{"formula": "triclinic Nb2(TeO6)(SeO3)2", "sg": "P-1", "case": "NSP calculation", "xc": "HSE06+D3", "atomic volume [Å^3/atom]": 13.8}
{"formula": "BP", "sg": "P3m1", "xc": "r²SCAN", "atomic volume [Å^3/atom]": 11.7, "measured": "BP (F-43m): volume = 11.68 Å³/atom (diffraction)"}
{"formula": "clinoenstatite (MgSiO3)", "sg": "P21/c", "xc": "r²SCAN", "atomic volume [Å^3/atom]": 10.4, "measured": "volume = 10.46 Å³/atom (diffraction)"}
{"formula": "Cu2Sb", "sg": "P4/nmm", "xc": "PBE", "atomic volume [Å^3/atom]": 16.6, "measured": "volume = 16.28 Å³/atom (diffraction)"}
{"formula": "CuGa", "sg": "P6/mmm", "xc": "r²SCAN", "atomic volume [Å^3/atom]": 15.0}
{"formula": "AcNi2Th2N5", "sg": "Immm", "xc": "PBEsol", "atomic volume [Å^3/atom]": 13.8}
{"formula": "HfAsS4", "sg": "Pm", "xc": "r2SCAN+rVV10", "atomic volume [Å^3/atom]": 22.9}
{"formula": "cubic actinium gold hydride (AcAuH2)", "sg": "Fm-3m", "xc": "r2SCAN+rVV10", "atomic volume [Å^3/atom]": 16.1}